{"compound": "molybdenum phosphide (MoP)", "space_group": "P6₃/mmc, no. 194", "system": "+2% biaxial strain in the (0001) plane, other dimensions held", "method": "LDA", "remark": "without LO-TO splitting", "ω_max(Γ) [cm-1]": 448, "experiment": "unstrained MoP (P-6m2): highest zone-centre phonon = 409 cm⁻¹ (single crystal, Raman at room temperature)"}
{"compound": "H₄MnAs₃NS₆", "space_group": "R3, no. 146", "system": "+2.25% biaxial strain in the (0001) plane, other dimensions held", "method": "r²SCAN", "remark": "doubtful", "hole effective mass (harmonic mean over directions) [m₀]": 2.272}